Simulation summary

- HgGaSSe [R3m, #160]: rev-vdW-DF2 volume 24.0 Å³/atom
- magnesium metastannate (MgSnO3) [R3m, #160]: rev-vdW-DF2 volume 14.0 Å³/atom
- ordered MoS1.25Se0.75 [Pm, #6], biaxial ε_∥ = +0.8%, (001) plane: PBE+D3(BJ) volume 18.4 Å³/atom
- ordered YTa0.5Nb0.5O4 [C2, #5], ε_[010] = +3%, uniaxial: r2SCAN volume 12.5 Å³/atom
- CuSn2SbCl8 [P4mm, #99]: rev-vdW-DF2 volume 26.9 Å³/atom
- beta-Mg2P2O7 [C2/m]: PBE+D3(BJ) volume 11.0 Å³/atom [expt.: volume 10.69 Å³/atom (diffraction)]
- Th2Sn3Bi3 [R-3m, #166]: PBEsol volume 27.5 Å³/atom
- B3PAs2 [Imm2, #44], biaxial ε_∥ = +0.8%, (100) plane: PBEsol volume 13.1 Å³/atom
- β-trilithium vanadate, P = 3 GPa: PBEsol volume 10.1 Å³/atom [expt.: Li3VO4 (Pmn21) at ambient pressure: volume 10.65 Å³/atom (diffraction)]
- NiWO4 [P2/c], -0.75% uniaxial strain along [001]: PBEsol volume 10.4 Å³/atom [expt.: unstrained NiWO4 (P2/c): volume 10.65 Å³/atom (diffraction)]
- TiO2-II [Pbcn], +0.5% uniaxial strain along [001]: LDA volume 10.0 Å³/atom [expt.: unstrained TiO2 (P42/mnm): volume 10.41 Å³/atom (diffraction)]
- ordered W0.5Mo0.5SSe [P-6m2, #187]: rev-vdW-DF2 volume 19.5 Å³/atom
- Cr3C [Pnma]: r2SCAN volume 9.5 Å³/atom
- LiAuS2 [P-1, #2], P-1 chemical order, 64% hetero-pairs: PBE volume 22.0 Å³/atom
- Sr4ScNbO8 [C2/m]: PBE volume 15.0 Å³/atom
- GaB2N2P [P3m1, #156], P = 10 GPa: PET-OMat-S (machine-learned potential) volume 9.4 Å³/atom
- YSc2InN4 [R3m, #160], biaxial ε_∥ = +1.5%, (0001) plane: PBE volume 13.0 Å³/atom
- Si [Ia-3]: Tersoff (force field) volume 18.3 Å³/atom [expt.: volume 18.26 Å³/atom (diffraction)]
- PbHgTe2 [R-3m, #166], P = 1 GPa: r2SCAN volume 30.8 Å³/atom
- ordered MoS0.25Se1.75 [Cm, #8], P = 1 GPa: GFN1-xTB (tight binding) volume 19.5 Å³/atom
- CoNiO2 [R-3m]: rigid-ion Morse (force field) volume 9.4 Å³/atom
- anti-Ruddlesden–Popper Ca4As2O: r2SCAN volume 22.6 Å³/atom
- AsTaO4 [Cmmm, #65]: PBE volume 12.4 Å³/atom
- aktashite (Cu6Hg3As4S12), ε_[0001] = -2%, uniaxial: PET-MAD-S 1.6+D3(BJ) (machine-learned potential) volume 19.9 Å³/atom [expt.: unstrained Cu6Hg3As4S12 (R3): volume 20.43 Å³/atom (diffraction)]
- ordered AlP0.5As0.25Sb0.25 [Pmm2, #25], P = 8 GPa: GFN1-xTB (tight binding) volume 20.3 Å³/atom
- Fe3CoNi8 [P2/m, #10], biaxial ε_∥ = +1.5%, (010) plane: LDA volume 10.3 Å³/atom
- MgCr2F10 [C2, #5]: PBE+U volume 13.6 Å³/atom
- cubic CsPbF3 [Pm-3m]: PBE+D3(BJ) volume 23.5 Å³/atom [expt.: volume 22.12 Å³/atom (diffraction)]
- barium iron tantalate (Ba2FeTaO6) [P4/mmm, #123], biaxial ε_∥ = +1.5%, (001) plane: PET-OMat-S (machine-learned potential) (remark: not the ground state) volume 14.1 Å³/atom
- CsCl-type rubidium iodide [Pm-3m, #221]: r2SCAN volume 43.6 Å³/atom [expt.: RbI (Fm-3m): volume 49.21 Å³/atom (diffraction)]
- GaAl2AsSb2 [P3m1, #156]: SevenNet-0 (machine-learned potential) volume 27.8 Å³/atom
- LiAuO [Fddd, #70], P = 10 GPa: PBE volume 11.9 Å³/atom